{"compound": "inverse perovskite LiBaF3", "method": "HSE06, of the electrons alone, at long wavelengths", "double refraction": 0.000, "index of refraction (n)": 1.560, "lab value": "refractive index = 1.544 (powder, at 589 nm, grain immersion)"}
{"compound": "Cs2TiGe3O9", "space_group": "P-6c2, hexagonal", "system": "gap: G0W0", "method": "the Bethe-Salpeter equation (on r²SCAN's bands)", "Eb^BSE (lowest singlet exciton) [eV]": 1.375, "first bright exciton energy above S1 [meV]": 0.000, "energy spacing from the lowest singlet exciton (S1) to the first nondark one [meV]": 0.000, "total oscillator strength f_tot of the first bright exciton [per nm³]": 0.14, "lowest bright exciton oscillator strength for optimally polarised light [per nm³]": 0.4, "singlet–triplet energy gap ΔEST [meV]": 167.5}
{"compound": "orthorhombic CaZrO3", "method": "HSE", "volume [A^3/atom]": 12.8, "lab value": "volume = 12.87 Å³/atom (diffraction)"}
{"compound": "RaMo3Se3", "space_group": "P63/m", "method": "r²SCAN+rVV10, from the Fermi surface", "directionally averaged Drude plasma energy [eV]": 2.54}
{"compound": "Tl2PtCl6", "space_group": "Fm-3m", "method": "r²SCAN+rVV10", "calculated EP at the smallest direct gap [eV]": 0.00, "calculated blueshift of the optical absorption onset from the electronic band gap [eV]": 0.95}
{"compound": "Y2Os3Al9", "space_group": "Cmcm", "method": "a learned potential, quasi-harmonic to first order, on a structure that the potential relaxed and DFT didn't", "thermal expansion coefficient along the c axis at 300 K from a machine-learned potential [×10⁻⁶ K⁻¹]": 3.7}
{"compound": "Rb3GeS3", "space_group": "C2/m, monoclinic", "method": "HSE", "calculated smallest direct gap [eV]": 3.42}
{"compound": "GaSiSe3", "space_group": "R-3, rhombohedral", "method": "HSE06+D3", "magnetic moment [Bohr magnetons per atom]": 0.00}
{"compound": "Co3MnO4", "space_group": "Cmmm", "method": "a learned potential, quasi-harmonic to first order, on a structure that the potential relaxed and DFT didn't", "thermal expansion coefficient along the c axis at 300 K from a machine-learned potential [×10⁻⁶ K⁻¹]": 11.1}
{"compound": "K2OsO2Cl4", "space_group": "I4/mmm", "method": "rev-vdW-DF2", "enthalpy of formation [eV per atom]": -1.44}
{"compound": "Sr3CdZn5O9", "space_group": "Cc, monoclinic", "method": "a learned potential, harmonic, on a structure that the potential relaxed and DFT didn't", "wavenumber of the lowest-lying q = 0 optical phonon computed with an ML potential (negative for an unstable mode) [cm^-1]": 20, "maximum phonon frequency at Γ from a machine-learned interatomic potential (no NAC) [cm^-1]": 594, "phonon ω_min over cell-doubling q (ML potential, < 0 if imaginary) [cm^-1]": 20, "most negative phonon frequency (MLIP, 0 if no imaginary modes) [cm^-1]": 0, "maximum phonon frequency (machine-learning potential) [cm^-1]": 604, "first moment of the normalised phonon DOS from a machine-learned potential [cm^-1]": 290}
{"compound": "SrHg", "space_group": "Pm-3m, cubic", "method": "r²SCAN", "enthalpy of formation [eV per atom]": -0.58}
{"compound": "LiBiO2", "space_group": "Ibam, orthorhombic", "method": "r²SCAN+D4", "magnetic moment [Bohr magnetons per atom]": 0.00}
{"compound": "YZrB4", "space_group": "P6/mmm, hexagonal", "method": "GGA-PBEsol", "intrinsic (phonon-limited) resistivity along the easy transport direction at 300 K [μΩ·cm]": 7.54, "ρ_max/ρ_min over crystal directions": 1.43, "electrical resistivity of a square nanowire 8 nm wide at 300 K [μΩ·cm]": 19.4}
{"compound": "Pb3(AsO4)2", "space_group": "R-3m, rhombohedral", "method": "r²SCAN, of the electrons alone, at long wavelengths", "double refraction": 0.056, "index of refraction (n)": 2.190, "lab value": "Pb3(AsO4)2 (P21/c): refractive index = 2.14 (at 589 nm)"}
{"compound": "LiMnBi", "space_group": "P4/nmm, tetragonal", "method": "r²SCAN+rVV10", "effective hole mass mh* along the direction of largest mass [m_e]": 1.01, "vertical energy spacing from the valence band edge to the next band below [eV]": 0.00, "minimum interband spacing to the next-higher band over near-edge electron states [eV]": 0.00, "minimum splitting between the top two valence bands near the VBM [eV]": 0.00}
{"compound": "Cs2PdAuCl5", "space_group": "P4/mmm", "method": "HSE", "calculated band-gap energy [eV]": 1.82}
{"compound": "Pd5GaBi", "space_group": "P4/mmm", "method": "r²SCAN", "enthalpy of formation [eV per atom]": -0.38}
{"compound": "CaMgGaP2", "space_group": "R-3m", "method": "r²SCAN+rVV10", "calculated EP at the smallest direct gap [eV]": 0.77, "calculated blueshift of the optical absorption onset from the electronic band gap [eV]": 0.80}
{"compound": "NiAs-type MnSe", "method": "HSE", "calculated band-gap energy [eV]": 2.05, "lab value": "MnSe (NaCl type, Fm-3m): band gap = 2.5 eV"}
{"compound": "KBrF2", "space_group": "R-3m, rhombohedral", "method": "HSE", "enthalpy of formation [eV per atom]": -1.80}
{"compound": "SrPbS2", "space_group": "I41/amd, tetragonal", "method": "r²SCAN", "energy above the convex hull of competing phases [meV per atom]": 6}
{"compound": "SrLaON", "space_group": "I41md, tetragonal", "method": "r²SCAN+rVV10", "enthalpy of formation [eV per atom]": -2.27}
{"compound": "AgZrTe5", "space_group": "Cmcm, orthorhombic", "method": "r²SCAN+rVV10", "charge-current spin polarization Pj (majority spin positive) [%]": 0.0, "root mean square Fermi velocity [10⁵ m/s]": 7.72, "lowest plasma frequency ωp along any direction [eV]": 0.41, "product of bulk resistivity and electron mean free path [10⁻¹⁶ Ω m²]": 34.0, "resistivity–mean free path product along the most favorable axis [10⁻¹⁶ Ω m²]": 15.4, "maximum plasma energy ħω_p [eV]": 5.15}
{"compound": "AgSn4Sb5", "space_group": "R-3m, rhombohedral", "method": "a learned potential, which relaxed it where DFT didn't", "V (MLIP-relaxed) [A^3/atom]": 26.77, "MLFF formation energy at the MLFF-optimized geometry [eV per atom]": 0.015, "energy relative to competing phases after MLIP-only relaxation [meV per atom]": 44}
{"compound": "LaCoGe", "space_group": "P4/nmm, tetragonal", "method": "GGA-PBEsol", "remark": "the magnetic order is undecided", "maximum local magnetic moment [μ_B]": 0.46, "μ_0M_s [T]": 0.07, "magnitude of the spin polarisation P at the Fermi energy [%]": 26, "energy advantage of parallel spin alignment over the best alternative arrangement [meV per magnetic atom]": 1}
{"compound": "CrBe4C3", "space_group": "R-3m", "method": "r²SCAN", "enthalpy of formation [eV per atom]": -0.15}
{"compound": "MgAg7", "space_group": "I4/mmm, tetragonal", "method": "r²SCAN", "enthalpy of formation [eV per atom]": -0.06}
{"compound": "ZrSb2", "space_group": "P4/nmm, tetragonal", "system": "wavelength: 633, thickness: 10", "method": "GGA-PBEsol", "smallest principal plasma frequency ħω_p [eV]": 2.25, "reflectance at 633 nm [%]": 60, "negative of the ratio of the real to the imaginary part of the permittivity at 633 nm": 0.00, "L* colour parameter": 81, "a* (CIE 1976 L*a*b*)": 0.00, "yellowness (b*)": 4}
{"compound": "CaAuIn2", "space_group": "Cmcm, orthorhombic", "method": "r²SCAN+rVV10", "enthalpy of formation [eV per atom]": -0.64}
{"compound": "Cs2HfSe3", "space_group": "Cmcm, orthorhombic", "method": "r²SCAN+rVV10", "density ρ [g/cc]": 5.18, "energy above the convex hull of competing phases [meV per atom]": -70, "cohesive energy [eV per atom]": 4.35}
{"compound": "Sr2YCu3O6", "space_group": "P4/mmm, tetragonal", "method": "r²SCAN+rVV10", "magnetic moment [Bohr magnetons per atom]": 0.00}